Calculated properties

crystal & space group & case & method & remark & result & experimental value \\
\hline
tetragonal intermetallic Mg4Pt3Zn & P4/mmm & - & PET-OMat-S (machine-learned potential) & - & Hill-averaged shear modulus GH 42.90 GPa; VRH Young's modulus 112.8 GPa; elastic constant C11 159.6 GPa; elastic constant C12 59.81 GPa; elastic constant C13 90.35 GPa; elastic constant C33 115.3 GPa & - \\
orthorhombic gadolinium ruthenium oxide Gd3RuO7 & Cmcm & - & PBEsol & - & volume 13 A^3/atom & volume = 13.11 Å³/atom (diffraction) \\
Cd2HgS2Se & Imm2 & - & r²SCAN & - & volume 27 A^3/atom & - \\
triclinic ordered Al0.25Ga0.75P0.25As0.5Sb0.25 & P1 & - & HSE12s & - & calculated bandgap energy 1.5 eV & - \\
ordered Sn0.5Ge0.5Bi2Se4 & - & freestanding sheet & HSEsol & doubtful & ionization potential (IP) 6.0 eV & - \\
Mg2Pt9Ru & P4/mmm & - & PET-OMat-S (machine-learned potential) & - & elastic constant C44 96.51 GPa; Poisson's ratio (Voigt–Reuss–Hill average) 0.323; polycrystalline longitudinal sound velocity 4.195 km/s; speed of sound (shear waves, polycrystal) 2.143 km/s; Debye temperature ΘD from the average sound velocity 287.4 K & - \\
trigonal intermetallic Sr6Pt2Au & P-31m & - & PBEsol & - & enthalpy of formation -0.6 eV/atom & - \\
rhombohedral copper oxide CuO2 & R-3m & - & rev-vdW-DF2 & without LO-TO splitting & top zone-centre optical mode 475 cm^-1 & - \\
UPtCu4 & F-43m & - & PBEsol & - & Hill-averaged shear modulus GH 73.38 GPa; VRH Young's modulus 194.8 GPa; elastic constant C11 278.7 GPa; elastic constant C12 142.3 GPa; elastic constant C44 77.03 GPa; Poisson's ratio (Voigt–Reuss–Hill average) 0.327 & - \\
tetragonal intermetallic Sc5Al3 & I4/mcm & - & PET-OMat-S (machine-learned potential) & - & enthalpy of formation -0.3 eV/atom & - \\
tetragonal intermetallic Zr3Fe2Cu & P4/mmm & - & MS-PBEl & doubtful: it includes the strain energy of another functional's geometry & enthalpy of formation -0.2 eV/atom & - \\
orthorhombic intermetallic Pt5PdCo6 & Immm & under biaxial strain of +0.8% in the (001) plane & PET-OMat-S (machine-learned potential) & - & volume 14 A^3/atom & - \\
InBi & Fm-3m & - & PET-OMAD-S (machine-learned potential) & - & bulk modulus B 48 GPa & - \\
monoclinic magnesium niobium oxide Mg3Nb2O8 & C2/m & - & HSE06 & - & calculated bandgap energy 6.1 eV & - \\
tetragonal intermetallic SrPd2GaAl & I-4m2 & - & HSE06 & - & electronic DOS in a window of about ±0.2 eV centered on the Fermi energy 0.414 states/eV per atom & - \\
monoclinic C12H6Se6 & C2/c & - & PET-OMat-S+D3(BJ) (machine-learned potential) & doubtful: it relaxed to a cell whose proportions differ from the given one's by over 8% & volume 15 A^3/atom & volume = 16.01 Å³/atom (295 K, diffraction) \\
orthorhombic intermetallic Ti5Ta & Amm2 & - & vdW-DF2 & - & electronic DOS in a window of about ±0.2 eV centered on the Fermi energy 1.469 states/eV per atom & - \\
rhombohedral SnSeHBr & R3m & - & vdW-DF2 & - & electronic DOS in a window of about ±0.2 eV centered on the Fermi energy 1.030 states/eV per atom; mean Fermi speed 2.555 10⁵ m/s & - \\
orthorhombic barium magnesium oxide BaMg3O4 & Cmmm & - & HSE06 & - & calculated min. direct gap 3.862 eV & - \\
monoclinic MnPdSeS3 & Cm & +1.6% strain along the [010] axis, no transverse cell relaxation & LDA & - & magnetization M 0.4 μB per atom & - \\
GeC & P3m1 & at 20 GPa & r²SCAN & - & volume 11 A^3/atom & - \\
C6H8N2O2 & P21/c & at 6 GPa & HSE06+D3(BJ) & - & volume 7 A^3/atom & C6H8N2O2 (P21/c) at ambient pressure: volume = 9.31 Å³/atom (293 K, diffraction) \\
monoclinic C4H6As10 & P21/c & external pressure of 2 GPa & rVV10 & - & volume 16 A^3/atom & - \\
W2CrMn & Fm-3m & - & r²SCAN & doubtful & Debye temperature ΘD from the average sound velocity 421.2 K & - \\
orthorhombic C2H10N2S5 & P21212 & - & r2SCAN+D3(BJ) & - & mh* (harmonic average over directions) 3.263 m0 & - \\
tetragonal intermetallic Ti3Fe4In & P4/mmm & - & BLYP & - & electronic DOS in a window of about ±0.2 eV centered on the Fermi energy 0.547 states/eV per atom & - \\
tetragonal intermetallic Y5LiIn4 & P4/mmm & external pressure of 1 GPa & rMS-RPBEl & - & electronic DOS in a window of about ±0.2 eV centered on the Fermi energy 0.686 states/eV per atom & - \\
orthorhombic intermetallic Co5Ni & Cmmm & uniaxially strained by +1.6% along [100] & LDA & - & calculated bandgap energy 0.0 eV & - \\
trigonal ordered Ga0.5Sc0.5N & P-3m1 & - & HLE16 & - & effective mass of electrons 0.28 m0 & - \\
hexagonal CsAs4N3O6 & P6/mmm & shear strain of +3.6% between the [1-100] and [11-20] directions & HSE06 & - & average nearest-neighbor distance 1.771 Å; minimum distance from Cs to its nearest neighbors 3.308 Å; longest Cs bond length in the first coordination shell 3.373 Å & - \\
trigonal Ga4AlBAs6 & P3m1 & under biaxial strain of +2% in the (11-20) plane & r2SCAN0 & - & calculated min. direct gap 1.382 eV & - \\
tetragonal intermetallic Nb5WCo4 & P4/mmm & - & PET-OMat-S (machine-learned potential) & doubtful: it relaxed to a cell whose proportions differ from the given one's by over 8% & bulk modulus B 176 GPa & - \\